Calculated properties

HSE predicts that LaSnSiSb (Pmmm, orthorhombic) has a largest normal-mode wavenumber at the simulation cell's Brillouin-zone center of 197.2 cm-1.
r²SCAN+D3(BJ) gives MgZnPb2Br8 (C2/m) a CBM effective mass of 0.60 m_e.
When Bi2Se2Te (R-3m) is measured, the volume is 29.43 Å³/atom (diffraction). HSE06+D3(BJ) predicts that skippenite (Bi2Se2Te) has an atomic volume of 28.9 Å3/atom.
MEAM (force field) predicts that Si5C (P-6m2) (-1% uniaxial strain along [1-100]) (remark: without LO-TO splitting) has an ω_max(Γ) of 854 cm-1.
DFT-LDA gives La3AsPSe (C2/c, monoclinic) a density of states within about 0.4 eV of the Fermi energy of 0.315 states/eV per atom.
GGA-PBEsol predicts that PtNiGeSi (Pmm2, orthorhombic) has a density of states within about 0.2 eV of the Fermi energy of 0.246 states/eV per atom, an average Fermi velocity of 6.205 10⁵ m/s, a VRH shear modulus G of 58.96 GPa, a Hill Young's modulus EH of 158.7 GPa, a Voigt-Reuss-Hill Poisson ratio ν_VRH of 0.346 and a polycrystalline longitudinal sound velocity of 4.822 km/s.
HSE gives Ni2B (I4/mcm) (at 6 GPa) (remark: without LO-TO splitting) an ω_max(Γ) of 482 cm-1.
Experimentally, HfN (Fm-3m) has a plasma energy of 7.3 eV (film, 295 K, Drude-Lorentz fit to published optical spectra) and a plasma energy of 8.09 eV (film, 295 K, Drude-Lorentz fit to published optical spectra). r²SCAN+D3(BJ)-ATM+SOC predicts that rock-salt HfN (Fm-3m) (-1% biaxial strain in the (111) plane) has a density of states within about 0.2 eV of the Fermi energy of 0.284 states/eV per atom, an average Fermi velocity of 11.22 10⁵ m/s, a direction-averaged Drude plasma frequency of 9.256 eV, an ab-plane unscreened plasma frequency of 9.253 eV, a c-axis Drude plasma frequency of 9.261 eV and an orientation-averaged ρλ product of 6.833 10⁻¹⁶ Ω m².
MS-PBEl predicts that PtCu2Al (F-43m, cubic) has a density of states within about 0.2 eV of the Fermi energy of 0.318 states/eV per atom and an average Fermi velocity of 10.09 10⁵ m/s.
GGA-PBEsol predicts that FePtNi (I4mm, tetragonal) has a ρ of 13.80 g/cm^3, a mean NN distance of 2.521 Å, a lattice parameter a of 2.648 Å, a c of 10.63 Å and an average distance from the Pt site to its 12 nearest neighbors of 2.639 Å.
Experiment gives TiS (R-3m) a volume of 14.86 Å³/atom (diffraction). r²SCAN gives titanium monosulphide (Cmcm, orthorhombic) an atomic volume of 14.8 Å3/atom.
r²SCAN predicts that TiNb6Ga (Amm2, orthorhombic) has a lattice parameter a of 3.386 Å, a unit cell dimension b of 9.086 Å, a c of 9.125 Å, a ρ of 7.986 g/cm^3 and a mean NN distance of 2.820 Å.
DFT-LDA predicts that La2Rh (R-3m, rhombohedral) (-2.4% biaxial strain in the (0001) plane, other dimensions held) (remark: doubtful: it relaxed to a cell whose proportions differ from the given one's by over 8%) has a density of states within about 0.2 eV of the Fermi energy of 0.913 states/eV per atom, an average Fermi velocity of 4.281 10⁵ m/s, an E_strained − E_unstrained of 12.02 meV per atom and an average of the two in-plane principal stresses (tension taken as positive) of -2.951 GPa.
GGA-PBEsol predicts that Pb3SnTe4 (R-3m) has a lowest zone-center optical phonon frequency (negative if imaginary) of 39.16 cm-1.
PBEsol+SOC predicts that W2Mo2SSe7 (P3m1, trigonal) has a computed VBM–CBM gap of 0.53 eV.
r²SCAN gives IrSbTe (Pmn2_1, orthorhombic) a largest normal-mode wavenumber at the simulation cell's Brillouin-zone center of 222.8 cm-1.
r²SCAN predicts that half-Heusler MgPtSb has a K0 of 106 GPa.
GGA-PBEsol predicts that Cu2AuIn2 (P3m1) (on the lattice of Ni2AuIn2) has a density of states within about 0.2 eV of the Fermi energy of 0.244 states/eV per atom, a direction-averaged Drude plasma frequency of 7.013 eV, an ab-plane unscreened plasma frequency of 7.509 eV, a c-axis Drude plasma frequency of 5.899 eV, an orientation-averaged ρλ product of 11.63 10⁻¹⁶ Ω m² and a bulk resistivity × MFP, basal plane of 10.50 10⁻¹⁶ Ω m².
HSE gives AlIn2Te2S2 (Cm, monoclinic) a formation energy from the elements of -0.51 eV/atom.
HSE gives ordered Cu5Sn0.5Ge0.5 (C2/m, monoclinic) (at 6 GPa) an atomic volume of 12.5 Å3/atom.
MACE-MPA-0 (machine-learned potential) predicts that IrInS (Pmn2_1, orthorhombic) (remark: doubtful: it relaxed to a cell whose proportions differ from the given one's by over 8%) has a lowest zone-center optical phonon frequency (negative if imaginary) of 66.08 cm-1.
PET-OMat-S (machine-learned potential) gives MgHg2ZnTe3S (Cm, monoclinic) a formation energy from the elements of -0.44 eV/atom.
GGA-PBEsol gives SrCaAl4O8 (F-43m, cubic) a lowest zone-center optical phonon frequency (negative if imaginary) of 174.0 cm-1, a relative permittivity εr (electronic contribution, averaged over directions) of 3.474, a long-wavelength refractive index n∞ averaged over polarisation directions of 1.864 and a birefringence n∥ − n⊥ relative to the optic axis of 0.000.
GGA-PBEsol gives MgZrCo4 (F-43m, cubic) a density of states within about 0.2 eV of the Fermi energy of 1.253 states/eV per atom, a spin polarisation near the Fermi level of -48.92 % and a maximum spin magnetic moment on a single atom of 0.882 Bohr magnetons.